Calculated properties

With DFT-PBEsol, we obtain for gallium (Cmcm) (at 3 GPa) a longest Ga–neighbour distance in the first coordination sphere of 2.856 Å and a dilatation ΔV/V of -4.695 %.

Calculations on Nb₃S₃SeTe₂ (Cm) with DFT-PBEsol (remark: doubtful: it includes the strain energy of another functional's geometry) yield a formation energy of -0.88 eV atom⁻¹.

With TM, we obtain for BiTi₂Sc₂Sb (I4mm) a formation energy of -0.63 eV atom⁻¹.

Calculations on 8H-zinc(II) sulfide (+0.8% biaxial strain in the (11-20) plane) with vdW-DF-C09 yield an E_strain of 1.106 meV per atom and a half-trace of the in-plane stress tensor (compression negative) of 1.114 GPa.

With SevenNet-l3i5 (machine-learned potential), we obtain for Al₄Sb₃Se (Pmm2) a formation energy of -0.07 eV atom⁻¹.

Calculations on Fe4HfSi3 (P4/mmm) with SevenNet-0 (machine-learned potential) yield a c44 of 84.05 GPa, a ν_H of 0.381, a longitudinal wave velocity of the polycrystalline aggregate of 6.517 km/s, a polycrystalline shear wave velocity of 2.863 km/s and a Θ_D (elastic) of 423.5 K.

With rVV10, we obtain for SnGa₂MgO₆ (P3̄m1) (remark: doubtful: the gap is so narrow that the bands may be inverted) a m_h* (harmonic average over directions) of 0.707 m_e.

With PBEsol+SOC, we obtain for Heusler FeCo2In (Fm-3m) a net magnetization of 1.28 μB/atom.

Calculations on PtRh3 (Cmmm) with DFT-r2SCAN yield a mean atomic volume of 14.2 Å³ per atom.

With PBEsol+D3(BJ), we obtain for Sr₄GeTeI₂ (P2/m) (+3% uniaxial strain along [100]) an E_strain of 3.683 meV per atom and a σ (uniaxial, tension positive) of 1.222 GPa.

With LDA (VWN), we obtain for MoWV₂Ta₂ (P4mm) (on the lattice of Ta2V2WCr) a calculated energy gap of 0.00 eV.

With DFT-PBEsol, we obtain for In₂Rh (P4/mmm) a bulk elastic modulus of 111 GPa.

Calculations on PtPd2 (Cmcm) (-4.5% uniaxial strain along [001], other dimensions held) with r²SCAN-L yield a calculated energy gap of 0.00 eV.

With DFT-r2SCAN, we obtain for Cu₂Zr₈InMg (I4/mmm) an a of 4.487 Å, a c of 25.05 Å, a density ρ of 6.559 g/cm^3 and an average nearest-neighbor distance of 3.001 Å.

Calculations on Ir₂FeMn (I4̄m2) with DFT-PBEsol (remark: doubtful) yield a mean atomic volume of 12.5 Å³ per atom.

Calculations on GaInS₂ (C2) with DFT-PBEsol yield a density ρ of 3.987 g/cm^3, an average nearest-neighbor distance of 2.444 Å, an a of 10.66 Å, a lattice parameter b of 5.936 Å, a c of 7.031 Å and a lattice angle β of the conventional cell of 111.4 degrees.

Calculations on Bi₂Ni (C2/m) (+0.8% uniaxial strain along [001]) with DFT-PBEsol yield a lowest q = 0 optical phonon frequency ν_opt (minus sign if imaginary) of 56.10 cm⁻¹.

Calculations on α-ThSi2-type lanthanum digermanide (I4₁/amd) (+0.5% uniaxial strain along [001]) with DFT-HSE06 yield a lowest q = 0 optical phonon frequency ν_opt (minus sign if imaginary) of 62.63 cm⁻¹.

Calculations on BeHgS2 (Cm) (+1.5% biaxial strain in the (001) plane, other dimensions held) with DFT-PBEsol (remark: doubtful) yield a mean clamped-ion dielectric constant of 7.560 and a zero-frequency electronic refractive index (directional average) of 2.749.

Calculations on MnSF (P3m1) with DFT-r2SCAN (remark: not the ground state) yield a density of electronic states g(E) within roughly 0.2 eV on either side of the Fermi level of 0.390 states/eV per atom, an average v_F of 2.498 10⁵ m/s, a spin polarisation near the Fermi level of 100 % and a largest single-site spin moment (m_max) of 3.952 μB.

Calculations on AlGa₄YAs₆ (P3m1) with r²SCAN+D3(BJ) yield a calculated lowest direct bandgap of 0.987 eV.

Experiment gives ZnTe (F-43m) at ambient pressure a volume of 28.22 Å³/atom (diffraction). With DFT-r2SCAN, we obtain for zinc-blende ZnTe (at 2 GPa) a mean atomic volume of 27.5 Å³ per atom.

Calculations on Ta2ZrN3 (P63/mmc) with PET-MAD-S 1.6 (machine-learned potential) yield a formation energy of -1.23 eV atom⁻¹.

Calculations on AlInPSb (Pmm2) with r²SCAN0 yield a calculated lowest direct bandgap of 1.743 eV.

Calculations on Na2GeBr2Cl2 (Cmmm) (+3% uniaxial strain along [010], other dimensions held) with DFT-HSE06 yield a calculated energy gap of 3.69 eV.

Calculations on HgZn5Te6 (C222) with DFT-PBEsol yield a polycrystalline shear wave velocity of 1.884 km/s and a Θ_D (elastic) of 204.2 K.

Calculations on ScNa₂O₆I (R3̄) with RPA@r²SCAN yield a formation energy of -1.85 eV atom⁻¹.

With PET-OMAD-S (machine-learned potential), we obtain for Ga2BP3 (Cmc21) (+0.75% uniaxial strain along [010]) a mean atomic volume of 16.8 Å³ per atom.

Calculations on AlGa₄AsSb₄ (R3m) with DFT-r2SCAN (remark: without LO-TO splitting) yield a highest optical phonon frequency at Γ of 329 cm⁻¹.

With DFT-PBEsol, we obtain for BaLi₂SiS₄ (I4̄2m) a mean atomic volume of 21.3 Å³ per atom.

With DFT-PBEsol, we obtain for Bi₁₀SrBa (C2/m) a bulk elastic modulus of 39 GPa.

Calculations on Ni₆TiHf (P6̄m2) with AM05 (remark: doubtful: the average over energy may be far from the value at the Fermi level itself, and can even change the other way) yield a density of electronic states g(E) within roughly 0.2 eV on either side of the Fermi level of 0.306 states/eV per atom.